Computed values

Calculations on tetragonal C1 Hf2 N1 (space group P4/mmm) (SL with (m, n) = (1, 1)) with LDA yield an average volume per atom of 11.6 Å^3/atom. Calculations on hexagonal N2 W1 Zr1 (space group P-6m2) with MACE-MPA-0 (machine-learned potential) yield an average volume per atom of 11.1 Å^3/atom. With PET-MAD-S 1.6 (machine-learned potential), we obtain for tetragonal ordered In0.5Al0.5P (space group P-4m2) an average volume per atom of 23.0 Å^3/atom. With PET-OMAD-S (machine-learned potential), we obtain for Be2YNbSiGe (space group P-3m1) (2 + 2 superlattice) an average volume per atom of 14.9 Å^3/atom. With PET-OMat-S (machine-learned potential), we obtain for monoclinic Co1 Cu4 Ir1 Ni2 (space group Pc) (SL with (m, n) = (2, 2)) an average volume per atom of 11.9 Å^3/atom. With PBE, we obtain for hexagonal N1 W1 (space group P63/mmc) an average volume per atom of 10.3 Å^3/atom. In experiments on N1 W1 (P-6m2), the volume is 10.23 Å³/atom (diffraction). Calculations on orthorhombic Bi1 Na2 S3 Sb1 Se1 (space group Imm2) (SL with (m, n) = (1, 1)) with PBE yield an average volume per atom of 24.1 Å^3/atom. With PET-OMat-S (machine-learned potential), we obtain for orthorhombic ordered MnAs0.5P0.5 (space group Pmc21) (SL with (m, n) = (1, 1)) an average volume per atom of 13.1 Å^3/atom.